First-principles data

Ga substituting for Ge in Co6BGe2 in P-62m (1 in 6) was studied in PBEsol, where its electronic DOS in a window of about ±0.4 eV centered on the Fermi energy equals 1.163 states/eV per atom, its spin polarisation in the vicinity of the Fermi level equals -48.95 %, its total spin moment per cell equals 15.76 μ_B and its max. atomic spin moment ms equals 1.055 μ_B. Within HSE06, Ge substituting for Nb (Ge_{Nb}) in niobium diboride (NbB2) in P-3m1 (1 out of 18) is found to have an electronic DOS in a window of about ±0.4 eV centered on the Fermi energy of 0.270 states/eV per atom. The (101) surface of Y5RhPd4 in P4/mmm (13.5 Å film) was studied in r2SCAN+rVV10, where its calculated electronic band gap equals 0.0 eV. Within r2SCAN+D3(BJ)-ATM, the (010) facet of Y6GaTe5 in C2/m (slab thickness = 6.4 Å) is found to have an electronic DOS in a window of about ±0.2 eV centered on the Fermi energy of 0.519 states/eV per atom. The (100) facet of Fe5Co3 in I4/mmm (slab thickness = 5.9 Å) was studied in HSE06, where its net magnetization equals 2.6 μ_B/atom. Cr substituting for vanadium (Cr_{V}) (next to 4 Ti and 4 V) in TiV2Ir in F-43m (1 out of 16) was studied in HSE06, where its substitution energy E_sub equals 0.8 eV. Within r2SCAN, NbW in Amm2 is found to have an electronic DOS in a window of about ±0.2 eV centered on the Fermi energy of 0.633 states/eV per atom. Within PBEsol+DMFT, the (100) facet of Sc2FeAl4Ge2 in I4/mmm (slab thickness = 4.0 Å) is found to have a maximum long-time d-shell magnetic moment in the paramagnetic phase of 1.656 μ_B, a largest instantaneous d-shell magnetic moment of 2.118 μ_B and a mass enhancement m*/m of 2.279. Within vdW-DF-cx, L21 NbRu2Al is found to have an electronic DOS in a window of about ±0.4 eV centered on the Fermi energy of 0.130 states/eV per atom. Within r2SCAN+SOC, the (010) facet of V9W in P21/m (slab thickness = 8.4 Å) (remark: doubtful: it includes the strain energy of another functional's geometry) is found to have a surface energy of 2.7 J/m². Within GW (G0W0@r2SCAN), As substituting for S (As_{S}) in Li2BaSiSSe3 in Cm (1 out of 8) is found to have a calculated maximum bandgap in the neighbourhood of the Fermi energy of 1.585 eV and a calculated HOMO-LUMO energy gap ΔEHL of 1.395 eV. Within LDA (VWN), the (110) facet of MgCu5 in C2/m (slab thickness = 10.0 Å) is found to have an electronic DOS in a window of about ±0.2 eV centered on the Fermi energy of 0.343 states/eV per atom. A neutral vacancy on the Y sublattice (V_{Y}) (next to 3 Si and 3 Te) in Y6Si2AsTe3 in P-1 (36-atom host supercell, chemical potentials taken from the elemental phases) was studied in SevenNet-0 (machine-learned potential), where its energy of formation equals 3.5 eV. Within PBEsol, MgHgZn2Se4 in Cm is found to have a Debye temperature ΘD from the average sound velocity of 212.4 K. Within PBEsol, the (11-20) facet of HgZnS2 in R3m (slab thickness = 4.0 Å) is found to have an ionization potential of 5.9 eV. InBNP in Cm was studied in PBEsol, where its softest optical mode frequency at q = 0 (negative if unstable) equals 64.20 cm^-1. Neutral interstitial Bi (Bi_{i}) in Bi3Sb3Se2Te7 in P1 (30-atom simulation cell) was studied in r2SCAN+D3(BJ), where its maximum host-atom displacement equals 1.807 Å. Neutral antisite Au on the In sublattice (Au_{In}) in PdAuAgIn in P42/mmc (32-atom simulation cell) was studied in BEEF-vdW, where its electronic DOS in a window of about ±0.4 eV centered on the Fermi energy equals 0.340 states/eV per atom. Within r2SCAN+D3(BJ)-ATM, the (010) surface of LaTaN2O in P21/m (3.9 Å film) is found to have a calculated minimum vertical band gap of 3.232 eV. In experiments on bulk LaTaN2O (alloy, Imma), the band gap is 2.0 eV (optical measurement). Within HSE06, a neutral Pt-on-Ag antisite (next to 5 Ag and 7 Pt) in Pt7Ag5 in Pmm2 (36-atom cell, Pt-rich) (remark: doubtful: it includes the strain energy of another functional's geometry) is found to have an energy of formation of 0.1 eV. The (10-10) facet of Sc6ZnTe2 in P-62m (slab thickness = 13.3 Å) was studied in r2SCAN+SOC (remark: doubtful: it includes the strain energy of another functional's geometry), where its surface energy equals 0.9 J/m². The (100) facet of ZrIn2Al in I4/mmm (slab thickness = 4.1 Å) was studied in PBEsol, where its calculated electronic band gap equals 0.0 eV. The (10-10) surface of Sc3NiAu2 in P-3m1 (8.0 Å film) was studied in HSE06 (remark: doubtful: it includes the strain energy of another functional's geometry), where its surface energy equals 1.3 J/m². Ba2CaPt7Al2 in C2/m was studied in r2SCAN, where its electronic DOS in a window of about ±0.4 eV centered on the Fermi energy equals 0.365 states/eV per atom. Sb substituting for Sn (Sb_{Sn}) in IrSn2 in Fm-3m (1 out of 16) was studied in r2SCAN, where its length of lattice vector a equals 6.369 Å, its average nearest-neighbor distance at the 4-coordinate dopant site equals 2.736 Å and its ΔV/V (per-atom volumes) equals 0.328 %. A neutral C interstitial in MoCo2Al in P4/mmm (32-atom cell) was studied in GAM, where its electronic DOS in a window of about ±0.4 eV centered on the Fermi energy equals 0.725 states/eV per atom. Within HSE06, a neutral Zn vacancy in WRu2Zn in Fm-3m (32-atom cell) is found to have an electronic DOS in a window of about ±0.4 eV centered on the Fermi energy of 0.219 states/eV per atom. Ru substituting for Pt (site 2 of 4) in TiPt4Ni3Si8 in Pm (1 in 8) was studied in PBEsol, where its substitution energy E_sub equals 0.3 eV. Within HSE06, the (11-20) surface of Zr2O in P-3m1 (8.2 Å film) is found to have a calculated electronic band gap of 0.0 eV. Within r2SCAN, MgTi2CuZn2CdSi2 in Amm2 is found to have an average distance from Ti to its 15 nearest neighbors of 3.006 Å. Within PBEsol+DMFT, BaSr3Ni2Bi2O12 in P-4m2 is found to have a maximum long-time d-shell magnetic moment in the paramagnetic phase of 0.222 μ_B, a largest instantaneous d-shell magnetic moment of 1.256 μ_B and a mass enhancement m*/m of 1.427. Ga substituting for Sb (6-fold site) in Sb4Te3 in R-3m (1 in 16) was studied in PBEsol, where its substitution energy E_sub equals -0.2 eV.